Computed values

Calculations on VNiGa (1 1 0) [I4mm, #107] (15.1 Å film) with r2SCAN yield a work function of 4.49 eV.
With HSE06, we obtain for a substitutional Te impurity at the Se site (TeSe) (site 1 of 2) in a sheet of Ge₄SSe₃ (8.33% Te) an ionization potential of 4.53 eV.
Calculations on a substitutional Ga impurity at the Zn site (GaZn) in MgSc₂Zn [Fm3̄m, #225] (1 in 8) with TM yield a density of states within about 0.4 eV of the Fermi level of 0.872 states/eV per atom.
With PBEsol, we obtain for a neutral Ni vacancy defect (VNi) in SrNi₂As₂O₈ [R3̄, #148] (52-atom cell) a net spin moment of the cell of 12.02 μB and a largest spin moment on one atom of 1.499 μB.
With HSE06, we obtain for Li₂AcBS₄ (1 0 0) [I4̄2m, #121] (9.5 Å film) a theoretical band gap of 2.89 eV.
Calculations on Cd2Zn2S3Se [P2] with PBEsol yield a theoretical widest gap near the Fermi level of 1.219 eV and a theoretical gap between filled and empty levels of 1.219 eV.
With HSE06, we obtain for a substitutional Zn impurity at the Cr site (ZnCr) in CrSbSe₃ [Pnma, #62] (1 in 8) a theoretical widest gap near the Fermi level of 1.159 eV, a theoretical gap between filled and empty levels of 0.000 eV, a net spin moment of the cell of 20 μB and a largest spin moment on one atom of 3.219 μB. Experimentally, undoped CrSbSe3 (Pnma) has a band gap of 0.7 eV (polycrystal, resistivity against temperature).
Calculations on a substitutional Co impurity at the Ru site (CoRu) (next to 7 Ru and 6 Si) in Ru₅Si₃ [Pbam, #55] (1 in 20) with PBEsol yield a density of states within about 0.4 eV of the Fermi level of 0.760 states/eV per atom.
With HSE06, we obtain for a neutral Hf-on-Zn antisite (HfZn) in Hf₄ZnInN₂ [P6̄m2, #187] (32-atom cell) a density of states within about 0.4 eV of the Fermi level of 0.348 states/eV per atom.
Calculations on a substitutional Al impurity at the Ga site (AlGa) in MgAu₂Ga [P6₃/mmc, #194] (1 in 8) with r2SCAN+D3(BJ)+SOC yield a density of states within about 0.4 eV of the Fermi level of 0.204 states/eV per atom.
Calculations on the (110) surface of NbPd2 [I4/mmm] (11.8 Å film) with SCAN+rVV10 yield a work function of 4.84 eV.
With r2SCAN, we obtain for a neutral P self-interstitial (Pᵢ) in In₆AlP₅Sb₂ [P1, #1] (28-atom cell) a theoretical gap between filled and empty levels of 0.000 eV.
Calculations on Ga₄SeSTe₄ [Cm, #8] with r2SCAN yield a mean distance from Se to its 2 nearest neighbours of 2.354 Å and a mean distance from S to its 2 nearest neighbours of 2.232 Å.
Calculations on a neutral Sb vacancy defect (VSb) (next to 1 Se and 5 Te) in a sheet of Sb₆SeTe₈ (30-atom cell, from the pure elements) with LAK (remark: doubtful: it includes the strain energy of another functional's geometry) yield a defect formation energy of 1.14 eV.
Calculations on a neutral Sc vacancy defect (VSc) (site 1 of 2) in Sc₅In₃N₈ [Pmmm, #47] (32-atom cell) with r2SCAN yield a theoretical widest gap near the Fermi level of 1.370 eV and a theoretical gap between filled and empty levels of 0.000 eV.
With SOGGA, we obtain for Ta₂Nb₂CN₃ [P3̄m1, #164] a bulk modulus of 330 GPa.